Simulation summary

1. TaVSe2 in R-3m, No. 166: LDA (remark: doubtful) atomic volume 15.8 A^3/atom
2. NbWO5 in I4mm, No. 107: PBEsol atomic volume 18.3 A^3/atom
3. Nb2CSi in Pmmn, No. 59, at 12 GPa: PET-OMAD-S (machine-learned potential) atomic volume 13.1 A^3/atom
4. MoGeSi in P4mm, No. 99: PBEsol atomic volume 14.1 A^3/atom
5. ordered TiS1.5Se0.5 in P3m1, No. 156, +0.75% biaxial strain in the (0001) plane: rev-vdW-DF2 atomic volume 19.6 A^3/atom
6. zinc-blende aluminum nitride, +1% uniaxial strain along [001]: r2SCAN atomic volume 10.5 A^3/atom; vs expt.: unstrained AlN (P63mc): volume 10.43 Å³/atom (diffraction)
7. KSrZrNbO6 in P4/nmm, No. 129, +0.75% biaxial strain in the (001) plane: PET-MAD-S 1.6 (machine-learned potential) atomic volume 13.7 A^3/atom
8. ordered Nb0.5Ta0.5MoS4 in P-6m2, No. 187, at 2 GPa: PBE+D3(BJ) atomic volume 17.4 A^3/atom
9. Cr3MoO12 in Cmmm, No. 65: LDA atomic volume 11.8 A^3/atom
10. InAlNSb in P3m1, No. 156: PBEsol atomic volume 21.4 A^3/atom
11. V6PtPd in P4/mmm, No. 123, +1% biaxial strain in the (001) plane: MACE-MPA-0 (machine-learned potential) atomic volume 13.9 A^3/atom
12. ordered CdSe0.5Te0.5 in R3m, No. 160, +3% biaxial strain in the (0001) plane: bond-order (force field) atomic volume 31.8 A^3/atom
13. wurtzite cadmium sulphide in P63mc, No. 186: PET-OMat-S (machine-learned potential) atomic volume 26.2 A^3/atom; vs expt.: volume 25.12 Å³/atom (diffraction)
14. CoPtAl in F-43m, No. 216: SevenNet-0 (machine-learned potential) atomic volume 16.9 A^3/atom
15. ordered Zr0.8Ti0.2O2 in Immm, No. 71: r2SCAN atomic volume 10.6 A^3/atom
16. HfAl in P-6m2, No. 187: PBE atomic volume 19.7 A^3/atom